Simulation summary

crystal  symmetry  case  measured  functional  remark  electron affinity [eV]
Bi3SbTe6  Pm, no. 6  two-dimensional (2D) nanosheet, 1 layer  -  PBE+D3(BJ)  -  4.28
NiAs-type magnesium telluride(10-10) slab  -  10.9 Å film  -  PBEsol  -  4.26
TiAsI  P3m1  sheet, 2 layers  -  rev-vdW-DF2  doubtful  5.48
lithium hydroxide (LiOH)  -  neutral oxygen-site vacancy (V_O) in a sheet, 24-atom cell  -  r2SCAN  doubtful  1.18
ScZnAlO4(11-20) slab  R3m, no. 160  6.4 Å film  -  PBEsol  -  2.97
InGaSe2  P3m1  sheet, 1 layer  -  PBE+D3(BJ)  doubtful  4.23
Ga2TeSe  P-3m1, no. 164  two-dimensional (2D) nanosheet, 1 layer  -  HSE06  doubtful  3.45
1T-hafnium disulfide  -  two-dimensional (2D) nanosheet, 1 layer  -  r2SCAN+rVV10  -  5.08
Bi2InSbTe6  Pm  sheet, 2 layers  -  r2SCAN+D4  doubtful  5.09
monoclinic lanthanum niobate(010) slab  -  17.1 Å film  -  PBEsol  -  3.37
Pb4SnSe5  I4/mmm  (100) surface, 8.6 Å film  -  PBE  -  3.51
orthorhombic zinc monoantimonide(010) slab  Pbca, no. 61  7.8 Å film  -  HSE06@PBE  -  4.24
wurtzite magnesium oxide(10-10) slab  -  14.3 Å film  MgO (rocksalt, Fm-3m): electron affinity 0.85 eV (300 K)  PBE  -  2.51
MgZnTe2(11-20) slab  P3m1, no. 156  8.8 Å film  -  HSE06@PBE  -  3.05
lutetium fluoride (LuF3)  P-3m1, no. 164  (11-20)-oriented surface, 7.7 Å film  -  PW91  -  1.75
Sn3S2Se4  C2/m, no. 12  two-dimensional (2D) nanosheet, 1 layer  -  r2SCAN+D3(BJ)  -  5.18
Bi4Sb2STe8  C2/m, no. 12  two-dimensional (2D) nanosheet, 2 layers  -  rVV10  -  4.80
zinc-blende SnGe(110) slab  -  4.4 Å film, hydrogen-capped  -  PBE  -  3.54
stibnite antimony trisulfide  -  two-dimensional (2D) nanosheet, 1 layer  -  LDA  -  4.40
BiSbSeTe2  -  two-dimensional (2D) nanosheet  -  HSEsol  doubtful  4.87
indium monoselenide (InSe)  R3m, no. 160  two-dimensional (2D) nanosheet, 2 layers  InSe (layered, R3m): electron affinity 4.45 eV (few layers)  PBEsol+D3(BJ)  -  4.44
copper indium oxide (CuInO2)  R3m, no. 160  (11-20)-oriented surface, 3.5 Å film  -  PBEsol  -  4.45
sodium hydrosulfide (NaHS)  P21/m, no. 11  (110)-oriented surface, 8.7 Å film  -  r2SCAN+D4  -  1.35
GeSnO4(010) slab  Cmmm, no. 65  6.6 Å film  -  rev-vdW-DF2  -  6.49